{"compound": "Sn2GeSe6", "space_group": "P-31m, trigonal", "system": "nanosheet, 1 layer", "method": "HSE06@PBE", "E_vac − E_CBM [eV]": 5.24}
{"compound": "tetragonal GaAgS2", "system": "(110) surface plane, 4.0 Å film", "method": "LDA", "E_vac − E_CBM [eV]": 4.04}
{"compound": "monoclinic InSe", "system": "nanosheet, 2 layers", "method": "PBE+D3(BJ)", "E_vac − E_CBM [eV]": 4.00, "experiment": "InSe (layered, R3m): electron affinity = 4.45 eV (few layers)"}
{"compound": "ordered Rb0.5K0.5Cl", "space_group": "R-3m, rhombohedral", "system": "(11-20) surface plane, 9.0 Å film", "method": "GGA-PBE", "E_vac − E_CBM [eV]": 1.45}